compound, symmetry, system, method, result, experimental value
Re₄S₄SeTe₃, "Pm, monoclinic", -, PBE, density of states within about 0.4 eV of the Fermi level 0.299 states/eV per atom, -
ordered ReSe₀.₇₅Te₁.₂₅, "P3m1, trigonal", -, LDA, density of states within about 0.4 eV of the Fermi level 0.876 states/eV per atom; largest spin moment on one atom 0.004 μB, -
Nb₂WMoSe₈, "Pmm2, orthorhombic", (010) in-plane biaxial strain of -0.5%, GFN1-xTB (tight binding), "density of states within about 0.4 eV of the Fermi level 0.601 states/eV per atom; energy relative to the unstrained cell 0.323 meV/atom; mean in-plane stress, positive in tension -0.622 GPa", -
K₃Ru₂OBr₁₀, "I4/mmm, tetragonal", -, PBE, density of states within about 0.4 eV of the Fermi level 0.565 states/eV per atom, -
B1 YS, -, -, PBE, density of states within about 0.4 eV of the Fermi level 0.431 states/eV per atom, -
TaSi₅Ge₆, "P4̄m2, tetragonal", -, GFN1-xTB (tight binding), density of states within about 0.4 eV of the Fermi level 0.599 states/eV per atom, -
CoS₂, "Pa3̄, cubic", at a pressure of 3 GPa, PBE, density of states within about 0.4 eV of the Fermi level 0.573 states/eV per atom; spin polarisation near the Fermi level 21.33 %; largest spin moment on one atom 0.655 μB, "CoS2 (pyrite, Pa-3) at ambient pressure: ordered moment = 0.9 μB (for Co, 2 K)"
Sc4Co7Ge6, Im-3m, +0.8% uniaxial strain along [111], r²SCAN, "density of states within about 0.4 eV of the Fermi level 0.549 states/eV per atom; energy relative to the unstrained cell 0.734 meV/atom; uniaxial stress, positive in tension 2.108 GPa", -
Si11C, Pm, -, SCAN, density of states within about 0.4 eV of the Fermi level 0.042 states/eV per atom, -
CoZnO₂, "Cm, monoclinic", "-3% (001) biaxial strain, out-of-plane dimension fixed", BLYP, "density of states within about 0.4 eV of the Fermi level 0.381 states/eV per atom; spin polarisation near the Fermi level -93.00 %; largest spin moment on one atom 2.549 μB; energy relative to the unstrained cell 20.36 meV/atom; mean in-plane stress, positive in tension -9.142 GPa", -
ordered Si₃.₅Ge₁.₅C₂, "Imm2, orthorhombic", "+3% (001) biaxial strain, out-of-plane dimension fixed", GFN1-xTB (tight binding), density of states within about 0.4 eV of the Fermi level 0.099 states/eV per atom, -
HfNbN₂, "C2, monoclinic", -, AM05, density of states within about 0.4 eV of the Fermi level 0.330 states/eV per atom, -